orthorhombic potassium thioantimonate | r²SCAN+rVV10 (remark: the highest polar mode's) | TO phonon frequency at Γ: 374 cm-1
L10 PtHg | r2SCAN meta-GGA | longitudinal sound velocity: 3.37 km/s | shear wave velocity: 1.40 km/s | Debye temperature (ΘD): 180 K; vs experiment: PtHg (tetragonal, P4/mmm): Debye temperature = 206 K (from recoil-free fraction, in two-phase PtHg/Hg2Pt sample, 199Hg Mössbauer spectroscopy)
CsNO3 in P31 | PET-OMat (a learned potential that was trained on PBE), at its own relaxed structure and not DFT's | ΔHf: -1.01 eV atom⁻¹; vs experiment: formation enthalpy = -506 kJ/mol (298 K)
Bi2Mo3O12 in P21/c | BEEF-vdW (remark: it relaxed far from the starting structure) | volume per atom: 15.5 Å³ per atom; vs experiment: volume = 13.99 Å³/atom (diffraction)
KClO4 in Pnma | r²SCAN0 | a: 8.732 Å | unit-cell edge length b: 5.641 Å | cell length c: 7.218 Å; vs experiment: a = 8.82 Å (oP24, on the paper's own axes)
pyrite-type MnTe2 in Pa-3 | r²SCAN+D4 | calculated band gap: 0.00 eV
1:2 ordered perovskite barium magnesium niobate | r²SCAN+rVV10 | volume per atom: 13.6 Å³ per atom; vs experiment: volume = 13.64 Å³/atom (diffraction)
type-a potassium copper fluoride | DFT (PBE) (remark: without LO-TO splitting) | highest Γ-point phonon frequency: 459 cm-1
manganese bismuth telluride in R3̄m, #166 | DFT (PBE) (remark: the highest of several in any direction) | ωLO(Γ): 145 cm-1
wurtzite ZnO in P63mc | optB88-vdW | K0: 136 GPa; vs experiment: bulk modulus = 143 GPa (hexagonal, polycrystal, 293 K)
L12 Pd3Sn in Pm-3m | PET-MAD (a learned potential that was trained on r²SCAN), at its own relaxed structure and not DFT's | volume per atom: 16.1 Å³ per atom; vs experiment: volume = 15.71 Å³/atom (diffraction)
thallium lead iodide in Cmcm, #63 | PBE0 | calculated minimum direct energy gap: 3.53 eV; vs experiment: band gap = 2.3 eV
yttrium gallium garnet (Y₃Ga₅O₁₂) | HSEsol | calculated minimum direct energy gap: 5.44 eV; vs experiment: optical gap = 5.93 eV (8 K, host exciton peak)
antifluorite Be2B in Fm-3m | BLYP | a: 4.586 Å; vs experiment: a = 4.67 Å (cubic)
CsYCdSe3 in Cmcm, on the r2SCAN+rVV10 structure | an optimally tuned hybrid with spin-orbit coupling | calculated minimum direct energy gap: 3.77 eV; vs experiment: optical gap = 2.54 eV (for light along the 11.1 Å axis, at an unstated temperature, by optical absorption, on a single crystal)
scheelite-type lithium gadolinium fluoride | PBE+D3 | single-crystal elastic constant C33: 149 GPa | single-crystal elastic constant C44: 35.5 GPa | single-crystal elastic constant C66: 24.4 GPa